{"compound": "Ge2 Li8 O7 S1", "space_group": "Pm, no. 6", "method": "rSCAN", "remark": "doubtful: it includes the strain energy of another functional's geometry", "Li₄GeO₄–Li₄GeS₄ mixing energy (Cmcm endmembers as reference) [meV per atom]": 53.78}
{"compound": "Cd1 O1(110) surface", "space_group": "F-43m, no. 216", "system": "10.7 Å film", "method": "DFT (PBEsol)", "average nearest-neighbour interatomic distance [Å]": 2.150, "distance between the top and bottom atomic planes of the slab [Å]": 9.043, "minimum interatomic distance [Å]": 2.082}
{"compound": "InGa2AlO6", "space_group": "R3", "system": "Cd substituting for In, 1 in 4", "method": "DFT (PBEsol)", "lattice parameter along the a axis [Å]": 5.074, "cell parameter along the c axis [Å]": 13.61, "⟨dNN⟩ (dopant site, 6-fold coordination) [Å]": 2.253, "relative change in volume per atom [%]": 0.357}
{"compound": "Ge1 Pt4 Si3", "space_group": "Pm, no. 6", "method": "PET-OMat-S (machine-learned potential)", "highest zone-center phonon frequency of the computed cell [cm-1]": 392.1}
{"compound": "Mo1 Si4 W1(010) surface", "space_group": "Cmmm, no. 65", "system": "3.9 Å film", "method": "DFT (PBEsol)", "density of states within about 0.2 eV of the Fermi energy [states/eV per atom]": 1.125}
{"compound": "Cu1 Se1", "space_group": "P4/nmm, no. 129", "system": "2D sheet, 3 layers", "method": "PBEsol+D3(BJ)+SOC", "density of states within about 0.2 eV of the Fermi energy [states/eV per atom]": 0.679}
{"compound": "In2 S1 Se1", "space_group": "R3m, no. 160", "system": "2D sheet, 2 layers", "method": "PET-OMAD-S+D3(BJ) (machine-learned potential)", "cleavage energy Ecl [J/m²]": 0.50}
{"compound": "SrZn2N2", "space_group": "P-3m1", "system": "(11-20) surface, 3.6 Å film", "method": "HSE06@PBE", "computed min. direct gap [eV]": 1.387, "measured": "bulk SrZn2N2 (P-3m1): band gap 1.6 eV (powder)"}